AlB2-type manganese diboride, uniaxial strain ∥ [1-100]: +0.75% | HSE06 | D(E) averaged from about 0.4 eV below to about 0.4 eV above E<sub>F</sub>: 0.087 states/eV per atom | highest zone-center phonon frequency of the computed cell: 924.4 1/cm | maximum site-projected spin moment: 3.626 μ_B | energy relative to the unstrained structure: 0.675 meV/atom | axial stress under uniaxial loading (tensile positive): 3.561 GPa [expt.: unstrained MnB2 (P6/mmm): ordered moment 2.6 μB (powder, for Mn, neutron diffraction)]
tetragonal VNiGa<sub>2</sub> (P4/mmm, tetragonal) | PBEsol | elastic stiffness constant C<sub>13</sub>: 158.8 GPa | elastic stiffness constant C<sub>33</sub>: 196.5 GPa | elastic stiffness constant C<sub>44</sub>: 112.5 GPa | orientationally averaged unscreened plasma frequency: 4.148 eV | Drude ħω_p (ab-plane component): 4.012 eV | bare c-axis plasma frequency ω<sub>p</sub>,c: 4.407 eV